formula & space group & case & measured & method & remark & highest-frequency Γ mode without LO–TO splitting [cm-1] \\
\hline
monoclinic PbGe$_2$Si$_5$ & Cm & at the lattice parameters of Sn$_2$PbSi$_5$ & - & PET-MAD-S 1.6 (machine-learned potential) & without LO-TO splitting & 431 \\
hexagonal K$_2$NaBi & P6$_3$/mmc & (0001) in-plane biaxial strain of -2% & - & MACE-MPA-0 (machine-learned potential) & without LO-TO splitting & 146 \\
trigonal HgGaSTe & P$\bar{3}$m1 & - & - & DFT (LDA) & without LO-TO splitting & 356 \\
NaK3ZrSe4 & P-43m & on the lattice of NaAg3ZrSe4 & - & DFT-PBEsol & without LO-TO splitting & 350 \\
hexagonal SrLiAs & P6$_3$/mmc & - & - & PBEsol+D3(BJ) & without LO-TO splitting & 417 \\
Heusler TaCo$_2$Ga & - & - & - & DFT-r2SCAN & without LO-TO splitting & 234 \\
triclinic Ge$_4$RuP$_4$ & P1 & (001) in-plane biaxial strain of +1.5% & - & DFT-r2SCAN & without LO-TO splitting & 409 \\
delafossite AgAlO$_2$ & R$\bar{3}$m & - & highest zone-centre phonon 711 cm⁻¹ (3-layer polytype, powder, Raman) & r2SCAN+D4 & without LO-TO splitting & 720 \\
hexagonal LaCuTe & P$\bar{6}$m2 & at the lattice parameters of LaPdTe & - & DFT-HSE06 & without LO-TO splitting & 162 \\
1T-HfS2 & P-3m1 & at 4 GPa & HfS2 (1T, P-3m1) at ambient pressure: highest zone-centre phonon 337.4 cm⁻¹ (single crystal, 300 K, Raman scattering) & r2SCAN+D3(BJ) & without LO-TO splitting & 358 \\
monoclinic ordered PbSe$_{0.8}$Te$_{0.2}$ & C2/m & - & - & DFT (LDA) & without LO-TO splitting & 138 \\
tetragonal LiLa$_2$CuO$_2$S$_2$ & P$\bar{4}$m2 & - & - & r2SCAN+D4 & without LO-TO splitting & 490 \\